Simulation summary

1. Ag2SiSe3 (C2/c): HSE calculated energy band gap 1.08 eV
2. In6WO12 (R-3, no. 148), -2.4% uniaxial strain along [0001]: r²SCAN average volume per atom 12.2 A^3/atom [lab value: unstrained In6WO12 (R-3): volume 12.19 Å³/atom (diffraction)]
3. Ba3MoO6 (C2/m), +1.5% biaxial strain in the (001) plane: SevenNet-l3i5 (machine-learned potential) strain energy per atom 2.428 meV atom⁻¹, average in-plane normal stress (+ tensile, − compressive) 1.450 GPa
4. InAl2P2Sb (Cm, no. 8): LDA average volume per atom 24.0 A^3/atom